Calculated properties

## SrAg4 in I4/mmm
TPSS results
computed band gap: 0.00 eV

## C<sub>10</sub>H<sub>14</sub>O<sub>4</sub>Pt in No. 2
HSE06+D3 results
computed band gap: 3.62 eV

## AgCu<sub>2</sub>In<sub>2</sub>Ni<sub>3</sub> in No. 160
DFT-PBEsol results
computed band gap: 0.00 eV

## InNbO<sub>4</sub> in No. 18
DFT-r2SCAN results
volume: 12.1 Å³/atom
measured: InNbO4 (P2/c): volume 11.96 Å³/atom (diffraction)

## Co<sub>3</sub>Ga<sub>2</sub>GeSn in No. 15, spin polarization neglected
HSE12s results
density of states within about 0.4 eV of the Fermi level: 0.303 states/eV per atom

## Al<sub>4</sub>Ga<sub>2</sub>PSb<sub>5</sub> in No. 156
HSE12 results
computed smallest direct gap: 0.836 eV
median energy of the optical transitions: 4.438 eV

## InN<sub>2</sub>Sc in No. 187
DFT-HSE06 results
density: 5.582 g/cm³
mean distance to the nearest neighbour: 2.152 Å

## CoFe<sub>2</sub> in No. 164, (0001) plane strained biaxially by -1.2%
DFT-r2SCAN results
volume: 11.3 Å³/atom

## AlBaLaS<sub>4</sub> in No. 11
DFT-r2SCAN results
volume: 26.1 Å³/atom

## Ge<sub>5</sub>Si<sub>3</sub> in No. 160
DFT-PBEsol results
hole mass (harmonic mean over directions): 0.097 m_e

## Ba4ZrSn2RuO12 in R-3m
DFT-r2SCAN results
computed band gap: 0.83 eV

## hexagonal B<sub>2</sub>Hf, uniaxial strain ε = +1% along [0001]
DFT-r2SCAN results
lattice constant a: 3.128 Å
lattice constant c: 3.513 Å
density: 11.16 g/cm³
mean distance to the nearest neighbour: 2.044 Å
shortest distance from B to its first shell of neighbours: 1.806 Å
longest distance from B to its first shell of neighbours: 1.806 Å
measured: unstrained B2Hf (AlB2 type, P6/mmm): a = 3.142, c = 3.477 Å; unstrained B2Hf (hexagonal, P6/mmm): density 11.2 g/cm³ (theoretical density)